Calculated properties

[DFT-PBEsol] monoclinic Ni₄AgSb (C2/m) (remark: without LO-TO splitting): highest phonon wavenumber at q = 0 (without LO–TO splitting) = 253 cm^-1
[DFT-r2SCAN] tetragonal WCo₂Cu (I4/mmm) (remark: without LO-TO splitting): highest phonon wavenumber at q = 0 (without LO–TO splitting) = 265 cm^-1
[DFT-PBEsol] monoclinic KRbAuBr₃F (Pm) (remark: without LO-TO splitting): highest phonon wavenumber at q = 0 (without LO–TO splitting) = 277 cm^-1
[HSE06+D3] monoclinic ZrTeS₄ (P2/m), +5.4% shear deformation between [100] and [010] (remark: without LO-TO splitting): highest phonon wavenumber at q = 0 (without LO–TO splitting) = 328 cm^-1
[DFT-PBEsol] orthorhombic La₂PdPt (Amm2) (remark: without LO-TO splitting): highest phonon wavenumber at q = 0 (without LO–TO splitting) = 128 cm^-1
[SevenNet-0 (machine-learned potential)] tetragonal BeZn₃O₄ (I4̄2m) (remark: without LO-TO splitting): highest phonon wavenumber at q = 0 (without LO–TO splitting) = 636 cm^-1
[r²SCAN+D3(BJ)] RbLiSnCl6 (P312), at 2 GPa (remark: without LO-TO splitting): highest phonon wavenumber at q = 0 (without LO–TO splitting) = 342 cm^-1
[SevenNet-l3i5 (machine-learned potential)] Ca6Si2O (Fm-3m) (remark: without LO-TO splitting): highest phonon wavenumber at q = 0 (without LO–TO splitting) = 310 cm^-1
[PET-OMat-S (machine-learned potential)] orthorhombic La₂NiZn (Amm2) (remark: without LO-TO splitting): highest phonon wavenumber at q = 0 (without LO–TO splitting) = 169 cm^-1
[DFT-PBEsol] tetragonal ordered Mg₀.₅Hg₀.₅Se (P4̄m2), +1.2% isotropic strain within the (001) plane (remark: without LO-TO splitting): highest phonon wavenumber at q = 0 (without LO–TO splitting) = 277 cm^-1
[DFT-HSE06] tetragonal BaPt₂Zn₂ (I4/mmm) (remark: without LO-TO splitting): highest phonon wavenumber at q = 0 (without LO–TO splitting) = 165 cm^-1
[HSE12s] SrCaHg2Sn2 (P3m1) (remark: without LO-TO splitting): highest phonon wavenumber at q = 0 (without LO–TO splitting) = 175 cm^-1
[HSE06+D3] tetragonal Bi₂OS₂ (P4/nmm), (110) in-plane biaxial strain of +3%, no out-of-plane cell relaxation (remark: without LO-TO splitting): highest phonon wavenumber at q = 0 (without LO–TO splitting) = 481 cm^-1
[DFT-r2SCAN] hexagonal Co₂Si (P6̄2m), lattice fixed to that of Pd₂Si (remark: without LO-TO splitting): highest phonon wavenumber at q = 0 (without LO–TO splitting) = 355 cm^-1
[DFT-r2SCAN] tetragonal HfThBr₈ (I4̄m2) (remark: without LO-TO splitting): highest phonon wavenumber at q = 0 (without LO–TO splitting) = 218 cm^-1
[MACE-MPA-0 (machine-learned potential)] Zr2Si3C5 (I-4m2) (remark: without LO-TO splitting): highest phonon wavenumber at q = 0 (without LO–TO splitting) = 697 cm^-1
[PET-OMat-S+D3(BJ) (machine-learned potential)] orthorhombic ordered SrSe₀.₈Te₀.₂ (Immm) (remark: without LO-TO splitting): highest phonon wavenumber at q = 0 (without LO–TO splitting) = 175 cm^-1
[HSEsol+SOC] purple plague (AuAl₂) (Fm3̄m), -1% isotropic strain within the (111) plane (remark: without LO-TO splitting): highest phonon wavenumber at q = 0 (without LO–TO splitting) = 278 cm^-1
[PET-MAD-S 1.6 (machine-learned potential)] orthorhombic VMoPt₄ (Pmmm), lattice fixed to that of NbMoPt₄ (remark: without LO-TO splitting): highest phonon wavenumber at q = 0 (without LO–TO splitting) = 205 cm^-1
[PET-OMat-S (machine-learned potential)] trigonal Ba₂CaSe₃ (P3̄m1) (remark: without LO-TO splitting): highest phonon wavenumber at q = 0 (without LO–TO splitting) = 204 cm^-1
[PET-MAD-S 1.6 (machine-learned potential)] tetragonal Hf₂MoCu (P4/mmm) (remark: without LO-TO splitting): highest phonon wavenumber at q = 0 (without LO–TO splitting) = 200 cm^-1
[DFT-r2SCAN] chalcopyrite CuInSe₂, -0.8% uniaxial strain parallel to [110] (remark: without LO-TO splitting): highest phonon wavenumber at q = 0 (without LO–TO splitting) = 212 cm^-1; vs measured: unstrained CuInSe2 (I-42d): highest zone-centre phonon = 212 cm⁻¹ (unpolarised far-infrared reflectivity)
[DFT (LDA)] monoclinic YClBr₂ (C2/m), +1.5% isotropic strain within the (001) plane (remark: without LO-TO splitting): highest phonon wavenumber at q = 0 (without LO–TO splitting) = 264 cm^-1
[DFT-PBEsol] monoclinic In₂Si₂O₇ (C2/m) (remark: without LO-TO splitting): highest phonon wavenumber at q = 0 (without LO–TO splitting) = 1123 cm^-1; vs measured: highest zone-centre phonon = 1175 cm⁻¹ (infrared spectroscopy)